Calculated properties

Task: estimate the PET-MAD-S 1.6 (machine-learned potential) result for AgAlGeS4 [P1].
Answer: atomic volume 23 Å³/atom

Task: estimate the PET-MAD-S 1.6 (machine-learned potential) result for monoclinic ordered Si0.75Ge0.25C [Cm] (Cm atomic arrangement with 42% mixed pairs).
Answer: atomic volume 11 Å³/atom

Q: What does SevenNet-0 (machine-learned potential) give for SrMg2Ti2O7 [Cm]?
A: The atomic volume is 12 Å³/atom.

Task: estimate the PET-OMat-S (machine-learned potential) result for rhombohedral ordered TaSi2.5Ge1.5C2 [R3m] (P = 1 GPa).
Answer: atomic volume 15 Å³/atom

Q: What does PBEsol give for orthorhombic TaTi3Si2 [Fmm2]?
A: The atomic volume is 15 Å³/atom.

Q: What does MACE-MPA-0 (machine-learned potential) give for CaF2 [Fm-3m] (-1% uniaxial strain along [111])?
A: The atomic volume is 14 Å³/atom.
As measured, unstrained CaF2 (Fm-3m) has a volume of 13.59 Å³/atom (diffraction).

Q: What does rev-vdW-DF2 give for Sn5S6Te4 [P3m1] (-0.8% biaxial strain in the (0001) plane)?
A: The atomic volume is 26 Å³/atom.

Q: What does PET-OMat-S (machine-learned potential) give for tetragonal SrAgTeI [P4/nmm]?
A: The atomic volume is 33 Å³/atom.

Task: estimate the MS-PBEl result for InSbTe2 [C2/m] (at 1 GPa).
Answer: atomic volume 36 Å³/atom

Task: estimate the PBEsol result for trigonal ordered Cd0.375Zn0.625S0.5Se0.5 [P3m1].
Answer: atomic volume 23 Å³/atom

Task: estimate the rev-vdW-DF2 result for rhombohedral Sb3Se4 [R-3m] (-1.2% strain applied along the [11-20] axis).
Answer: atomic volume 27 Å³/atom

Task: estimate the PET-OMat-S (machine-learned potential) result for BiFeO3 [R-3c].
Answer: atomic volume 12 Å³/atom
In experiments on BiFeO3 (R3c), the volume is 12.46 Å³/atom (298 K, diffraction).

Q: What does HSE06 give for tetragonal Mg2Pt9Ir [P4/mmm] (remark: doubtful)?
A: The atomic volume is 15 Å³/atom.

Task: estimate the HSE06 result for cubic LiHfIrSn [F-43m].
Answer: atomic volume 16 Å³/atom

Q: What does HSE06 give for CsRbO8BrCl [R3m]?
A: The atomic volume is 20 Å³/atom.

Task: estimate the rMS-RPBEl result for Ta [Fm-3m].
Answer: atomic volume 18 Å³/atom
In the lab, Ta (P-421m) shows a volume of 18.34 Å³/atom (diffraction).